Task: estimate the DD-RSH-CAM result for orthorhombic Mg$_3$Te$_2$Se (Cmc2$_1$).
Answer: calculated fundamental gap at the DD-RSH-CAM level 4.05 eV

Measurements on CaSe (Fm-3m) find a band gap of 3.85 eV.
Q: What does DD-RSH-CAM give for NaCl-type calcium selenide?
A: The calculated fundamental gap at the DD-RSH-CAM level is 3.61 eV.

Task: estimate the DD-RSH-CAM result for AgAsF6 (R-3).
Answer: calculated fundamental gap at the DD-RSH-CAM level 8.35 eV